| compound | space group | method | E_f [eV/atom] | lab value |
|---|---|---|---|---|
| orthorhombic NbOsSi | Pnma | r2SCAN | -0.63 | - |
| orthorhombic TlIn16Se7S16 | Pmm2 | HSEsol | -0.59 | - |
| monoclinic BaHf6N9 | P2/m | r2SCAN | -1.65 | - |
| Mg2Ir5AlB2 | P4/mbm | r2SCAN | -0.67 | - |
| orthorhombic Tb2Fe2NiSi5 | Ibam | r2SCAN | -0.62 | - |
| ZnCN2 | I-42d | r2SCAN | -0.15 | - |
| trigonal BSe | P-3m1 | HSE06 | -0.23 | - |
| triclinic Ca3Ga2Te2O12 | P1 | r2SCAN | -2.11 | - |
| triclinic ordered Hg0.3125Cd0.6875P2 | P1 | r2SCANh | -0.15 | - |
| LiCuZnTe2 | P-4m2 | HSE06 | -0.59 | - |
| rhombohedral Ta2MnCo3 | R-3m | r2SCAN | -0.12 | - |
| YAlF6 | R-3 | r2SCAN | -4.14 | - |
| monoclinic Sr2MgTaO5F | Cm | r2SCAN | -3.38 | - |
| tetragonal Ba2ScZrSn2 | P-4m2 | r2SCAN+rVV10 | -0.62 | - |
| monoclinic Cu16Cd8RuSi7Te8S24 | Cm | r2SCANh | -0.53 | - |
| LiTlZr2S4 | R-3m | r2SCAN | -1.56 | - |
| monoclinic Bi3MoO6Cl3 | C2/m | r2SCAN+D4 | -1.63 | - |
| triclinic Ag2MgBe3Al2Te8 | P1 | r2SCAN+rVV10 | -0.47 | - |
| orthorhombic Ra2CdO3 | Pnma | r2SCAN+rVV10 | -2.18 | - |
| trigonal Hg3(BF4)2F4 | P-3c1 | HSE06+D3 | -2.20 | - |
| cubic PuV2O7 | Pa-3 | r2SCAN | -2.81 | - |
| monoclinic Mn7Ge3O20 | Cm | r2SCAN | -1.91 | - |
| orthorhombic CsScF4 | Pmmn | r2SCAN | -3.90 | - |
| orthorhombic RhAsSe | Pca21 | r2SCAN+rVV10 | -0.69 | - |
| triclinic BeCd7SnSi7As12P4 | P1 | HSEsol | -0.20 | - |
| CaMgSnS4 | P4122 | r2SCAN+rVV10 | -1.35 | - |
| ErCoSi | Pnma | r2SCAN | -0.72 | - |
| monoclinic ScAg3Hg2 | C2/m | r2SCAN | -0.15 | - |
| cubic ZnBe3Te4 | P-43m | r2SCANh | -0.51 | - |
| monoclinic MgPH | C2 | r2SCAN | -0.45 | - |
| LuPO4 | I41/a | r2SCAN | -3.18 | LuPO4 (I41/amd): formation enthalpy = -1956 kJ/mol (powder, 298.15 K, oxide-melt solution calorimetry) |
| Sr5Ca2Mg4O5N4 | R3m | r2SCAN | -1.97 | - |